Simulation summary

rhombohedral cadmium metastannate (CdSnO₃) (space group R3̄c) by MN15-L → calculated energy band gap 1.87 eV [observed: CdSnO3 (Pnma): optical gap 3.0 eV (at an unstated temperature)]
YBiO4 (space group C2/c), (010) surface, 5.5 Å film by vdW-DF3-opt2 → calculated energy band gap 1.36 eV
orthorhombic MgPtPd₄(010) slab (space group Cmmm), 11.6 Å thick by HISS → calculated energy band gap 0.00 eV
NiAuSn6 (space group R-3), (10-10) surface, 3.7 Å film by HSE06 hybrid DFT → calculated energy band gap 0.00 eV
orthorhombic TaNb₃C₂ (space group Pmn2₁) by vdW-DF2 → calculated energy band gap 0.00 eV
cubic MgYScAl(110) slab (space group F4̄3m), 10.0 Å thick by HSE06 hybrid DFT → calculated energy band gap 0.00 eV
trigonal InSiS₃ (space group P3̄1m) by DD-r²SCANH → calculated energy band gap 2.64 eV
MgCdSSe (space group Cm) by HISS → calculated energy band gap 3.04 eV
orthorhombic SnGeTe₂(100) slab (space group Fdd2), 15.1 Å thick by HSE06 hybrid DFT → calculated energy band gap 0.57 eV
tetragonal BaMg₂Bi₂(101) slab (space group I4/mmm), 17.6 Å thick by r2SCAN meta-GGA → calculated energy band gap 0.84 eV
orthorhombic Zr₃SnN(100) slab (space group Cmcm), 3.4 Å thick by vdW-DF2 → calculated energy band gap 0.00 eV
CaIrP, (100) film, about 8 Å thick (on the ordered crystal's own axes) by HSE06 hybrid DFT → calculated energy band gap 0.00 eV